PBE gives NaLiTa2O6 (space group R3) a lowest Γ-point phonon frequency excluding acoustic modes (imaginary reported as negative) of 121.1 1/cm, a direction-averaged optical dielectric constant of 4.977, a n∞ (orientational average) of 2.231 and a birefringence (ne − no) of -0.004.
PBEsol gives ordered W0.25Mo0.75N (space group No. 164) (under biaxial strain of -2% in the (0001) plane) an atomic volume of 9.6 A^3/atom.
r²SCAN gives Ga2BP3 (space group Imm2) (at 10 GPa) a maximum distance from B to its first-shell neighbors of 2.037 Å and a volume change of -7.702 %.
PBE+D3(BJ) predicts that BiSbSe2Te (space group No. 160) (under biaxial strain of -0.75% in the (0001) plane) has an energy difference ΔE with respect to the unstrained lattice of 0.802 meV atom⁻¹ and a mean in-plane stress (negative in compression) of -0.595 GPa.
PET-OMat-S (machine-learned potential) gives NiFe (space group No. 12) (uniaxial [010] strain of -1.5%) an energy difference ΔE with respect to the unstrained lattice of 1.914 meV atom⁻¹ and a uniaxial stress σ (positive in tension) of -3.797 GPa.
MACE-MPA-0 (machine-learned potential) predicts that Mn2Ni3Au3 (space group No. 115) has a lowest Γ-point phonon frequency excluding acoustic modes (imaginary reported as negative) of 71.22 1/cm.
MACE-MPA-0+D3(BJ) (machine-learned potential) gives zirconium diselenide (ZrSe2) (space group No. 164) an atomic volume of 24.6 A^3/atom.
HSE06 predicts that Hf2ZrTiO8 (space group No. 160) has a calculated lowest direct band-gap energy E_dir of 3.655 eV.
MACE-MPA-0 (machine-learned potential) gives In2GeSiO7 (space group No. 8) (under biaxial strain of -3% in the (001) plane) an energy difference ΔE with respect to the unstrained lattice of 11.47 meV atom⁻¹ and a mean in-plane stress (negative in compression) of -4.663 GPa.
rigid-ion Morse (force field) predicts that Sr2TiSnO6 (space group I4/m) (-0.75% uniaxial strain along [001]) (remark: doubtful) has an atomic volume of 12.7 A^3/atom.
PBEsol predicts that orthorhombic MgSiN2 (space group Pna21) (+1% uniaxial strain along [100]) has a calculated bandgap energy of 4.00 eV. Experimentally, unstrained MgSiN2 (Pna21) has a band gap of 5.6 eV (X-ray emission and absorption).
PBE predicts that vacancy-ordered double perovskite Cs2SnBr6 (space group Fm-3m) has a modulus of rigidity (Hill average) of 4.06 GPa, a Hill-averaged Young's modulus of 10.38 GPa, a c11 of 11.81 GPa, a c12 of 5.73 GPa and a c44 of 4.94 GPa.
PBEsol gives BaHg2Si2S7 (space group Pc) a calculated lowest direct band-gap energy E_dir of 1.860 eV.
SevenNet-0 (machine-learned potential) gives GaIn3As2Sb2 (space group No. 156) a modulus of rigidity (Hill average) of 13.28 GPa, a Hill-averaged Young's modulus of 35.73 GPa, a c11 of 52.09 GPa, a c12 of 29.32 GPa, a c13 of 28.99 GPa and a c33 of 69.88 GPa.
MACE-MPA-0+D3(BJ) (machine-learned potential) gives TlI-type silver chloride (space group No. 63) an atomic volume of 20.1 A^3/atom. Experimentally, AgCl (Fm-3m) has a volume of 21.33 Å³/atom (diffraction).
PET-OMat-S+D3(BJ) (machine-learned potential) gives VTaO4 (space group No. 166) a lowest Γ-point phonon frequency excluding acoustic modes (imaginary reported as negative) of 79.12 1/cm.
PBE+U gives Mg2ZrSiO6 (space group No. 146) (lattice fixed to that of Mg2TiSiO6) (remark: doubtful) an electron effective mass m* of 2.18 m_0.
SCAN predicts that Sr2Mn2O5 (space group No. 123) (initial space group P4/mmm) (remark: not the ground state; doubtful: it includes the strain energy of another functional's geometry) has a ΔE relative to Pbam of 46.25 meV atom⁻¹.
PBE gives tetragonal strontium zirconate (space group No. 140) a lattice parameter a of 5.815 Å, a unit cell dimension c of 8.403 Å, a ρ_calc of 5.303 g/cm³, an average nearest-neighbor distance of 2.210 Å, a shortest center-to-vertex distance in the Sr coordination polyhedron of 2.633 Å and a maximum distance from Sr to its first-shell neighbors of 2.908 Å. Measurements on SrZrO3 (I4/mcm) find a = 5.85, c = 8.295 Å (tetragonal, high-temperature form, above 900 C) and a density of 5.3 g/cm³ (tetragonal perovskite, 1173 K, theoretical density).
r²SCAN predicts that NiCuAl2 (space group No. 123) (uniaxial [001] strain of +3%) (remark: without LO-TO splitting) has an ω_max(Γ) of 340 1/cm.
PBEsol predicts that ordered W0.75Mo0.25O3 (space group No. 75) (uniaxial [001] strain of +2%, laterally clamped) has a calculated lowest direct band-gap energy E_dir of 0.621 eV.
PET-OMat-S+D3(BJ) (machine-learned potential) gives willemite-II silicon nitride (space group No. 220) (uniaxial [111] strain of +0.75%) an atomic volume of 9.6 A^3/atom. In experiments on unstrained Si3N4 (P63/m), the volume is 10.39 Å³/atom (200 K, diffraction).
LDA gives ZrSi3C2Ge2 (space group P3m1) (remark: doubtful: it includes the strain energy of another functional's geometry) an enthalpy of formation of 0.13 eV per atom.
SevenNet-0 (machine-learned potential) predicts that tin dioxide (SnO2) (space group No. 137) has an enthalpy of formation of -1.54 eV per atom. As measured, SnO2 (rutile, P42/mnm) has a formation enthalpy of -138.8 kcal/mol, or -2.006 eV/atom.